Calculated properties

According to PBEsol, CoNiSi4 (R-3m) (+3% uniaxial strain along [0001]) has a density of states within about 0.2 eV of the Fermi energy of 0.186 states/eV per atom and a strain energy per atom of 8.460 meV/atom. In experiments on Co4N (Pm-3m), the ordered moment is 1.48 μB (film, for Co, 300 K, XMCD). According to PBEsol, gamma′-Co₄N (shear strain of +2.25% between the [001] and [110] directions) has a density of states within about 0.2 eV of the Fermi energy of 1.372 states/eV per atom, a spin polarisation near the Fermi level of -80.65 % and a maximum spin magnetic moment on a single atom of 1.926 μ_B. According to PBEsol, tetragonal ScRe₅Sn₂C₂ (I4/mmm) has a density of states within about 0.2 eV of the Fermi energy of 0.874 states/eV per atom. At the PBE level, Co2PdNiGe4 (Pm) (+2% uniaxial strain along [010]) shows a density of states within about 0.2 eV of the Fermi energy of 0.285 states/eV per atom. At the LDA level, tetragonal CuS (P4₂/mmc) (at a pressure of 10 GPa) shows a density of states within about 0.2 eV of the Fermi energy of 0.337 states/eV per atom and an avg. Fermi velocity v_F of 7.063 10⁵ m/s. At the rev-vdW-DF2 level, monoclinic Ta₂NbTe₆ (Cm) (+1.5% equibiaxial strain in (100)) shows a density of states within about 0.2 eV of the Fermi energy of 0.389 states/eV per atom. According to PBE, NbN (Fm-3m) has a density of states within about 0.2 eV of the Fermi energy of 0.497 states/eV per atom, an avg. Fermi velocity v_F of 8.185 10⁵ m/s and an energy relative to the WC-type phase of 174.9 meV/atom. At the PBEsol level, tetragonal CrNbO₄ (I4̄m2) ((110)-plane biaxial strain: +1%, cell clamped out of plane) shows a density of states within about 0.2 eV of the Fermi energy of 0.144 states/eV per atom, a spin polarisation near the Fermi level of 72.10 %, a strain energy per atom of 2.432 meV/atom and a half-trace of the in-plane stress tensor (compression negative) of 3.592 GPa. At the SCAN level, monoclinic ordered Hf₀.₅Zr₀.₂₅Ti₀.₂₅Si (Pm) (+4.5% equibiaxial strain in (001)) shows a density of states within about 0.2 eV of the Fermi energy of 0.273 states/eV per atom. According to PBEsol, NiFe (R-3m) (remark: doubtful) has a density of states within about 0.2 eV of the Fermi energy of 0.979 states/eV per atom. At the PBE+D3(BJ) level, Pt3Se4Te2 (P-3m1) (-0.75% biaxial strain in the (0001) plane) (remark: doubtful: the k-mesh, or the interpolation on it, may be too coarse) shows a density of states within about 0.2 eV of the Fermi energy of 0.312 states/eV per atom. At the RPBE level, hexagonal ordered Pd₂Si₀.₅Ge₀.₅ (P6̄m2) shows a density of states within about 0.2 eV of the Fermi energy of 0.508 states/eV per atom. At the PBE level, tetragonal WNiCuAl (P4mm) shows a density of states within about 0.2 eV of the Fermi energy of 0.533 states/eV per atom, an avg. Fermi velocity v_F of 4.350 10⁵ m/s, a free-carrier plasma energy averaged over all directions of 5.153 eV, an in-plane Drude plasma frequency of 5.548 eV, a Drude plasma frequency for light polarized along c of 4.254 eV and a ρ_0λ averaged over transport directions of 10.47 10⁻¹⁶ Ω m². At the r2SCAN+D4 level, rhombohedral AuInSSe (R3m) (at a pressure of 6 GPa) shows a density of states within about 0.2 eV of the Fermi energy of 0.385 states/eV per atom and an avg. Fermi velocity v_F of 5.522 10⁵ m/s. At the PBEsol level, orthorhombic Zr₂TiTaSi₄ (Pmm2) shows a density of states within about 0.2 eV of the Fermi energy of 0.452 states/eV per atom. At the SCAN level, trigonal GaAlNAs (P3m1) shows a density of states within about 0.2 eV of the Fermi energy of 0.112 states/eV per atom.